Calculated properties

With GGA-PBE, we obtain for the (10-10) facet of w-boron nitride (4.4 Å film) an ionisation energy of 5.73 eV.
With PET-OMAD-S (machine-learned potential), we obtain for InBi (indium bismuthide) in P4/nmm a volume per atom of 29.0 Å³ per atom. As measured, it has a volume of 29.88 Å³/atom (diffraction).
With GGA-PBEsol, we obtain for a neutral Mg-on-Si antisite in Mg2HfSiO6 in R3 (40-atom cell, from the pure elements) a formation energy of 5.62 eV.
With r²SCAN, we obtain for NaCdSb in Pnma a unit cell dimension a of 7.992 Å, a lattice parameter b of 4.743 Å and a lattice parameter c of 8.525 Å.
Calculations on a neutral nickel-on-platinum antisite defect in L12-ordered Pt3Ni (32-atom cell) with GGA-PBE yield an avg. 1NN radial relaxation around the defect (+ outward, − inward) of -0.035 Å and a largest displacement of a host atom of 0.045 Å.
With MACE-MPA-0 (machine-learned potential), we obtain for CaCu2Si2 in I4/mmm a volume per atom of 16.5 Å³ per atom. Measurements on it find a volume of 16.32 Å³/atom (diffraction).
Calculations on Ca2TiSnO6 in I4/m with GGA-PBE yield a crystallographic density D_x of 4.665 g/cc, an average distance from each atom to its closest neighbor of 2.073 Å, a unit cell dimension a of 5.523 Å, a lattice parameter c of 8.000 Å, a mean interatomic distance between titanium and its 6 nearest neighbouring atoms of 1.968 Å and a mean interatomic distance between tin and its 6 nearest neighbouring atoms of 2.058 Å.
Calculations on the (110) facet of CsCl-type ScAl (16.6 Å film) with SevenNet-l3i5 (machine-learned potential) yield a surface energy per unit area of 1.06 J/m2.